Calculated properties

BEEF-vdW run on Ni3 Pt5 (R-3m) finished: calculated energy band gap = 0.0 eV
LDA+SOC run on TaPd (P4/nmm) finished: calculated energy band gap = 0.0 eV
r2SCAN+SOC run on Ag2Ni (P-3m1) finished: calculated energy band gap = 0.0 eV
PBEsol run on Hg1 Pb1 S2 (P3m1), pressure: 2 GPa finished: volume = 28 A^3/atom
HSE06+D3(BJ) run on At3 P1 (R-3), (0001) biaxial strain, ε_∥ = +1.5%, ε_⊥ = 0 finished: calculated E_g^dir = 2.191 eV
PBEsol run on Mg2Cd2SeTe3 (Amm2) finished: median energy of optical transitions = 4.565 eV
rigid-ion Morse (force field) run on Ca2 O4 Ti1 (P4122), +1.5% axial strain in the [001] direction finished: volume = 14 A^3/atom
r2SCAN+rVV10 run on Ni2 Pt1 Sc4 Sn1 (R-3m) finished: heat of formation = -0.7 eV/atom
rev-vdW-DF2 run on As2 Ba1 O4 (R-3m) finished: volume = 17 A^3/atom
HSE06 run on Pt2Si (I4/mmm) finished: volume = 15 A^3/atom; vs experiment: volume = 15.49 Å³/atom (diffraction)
PBEsol+DMFT run on La1 Mo1 O4 (C2/c) finished: largest local d moment surviving at long times in the paramagnet = 0.839 Bohr magnetons, largest instantaneous d-electron local moment = 1.637 Bohr magnetons, mass enhancement factor = 3.228
rev-vdW-DF2 run on BaSnO2 (Pmmn) finished: median energy of optical transitions = 5.206 eV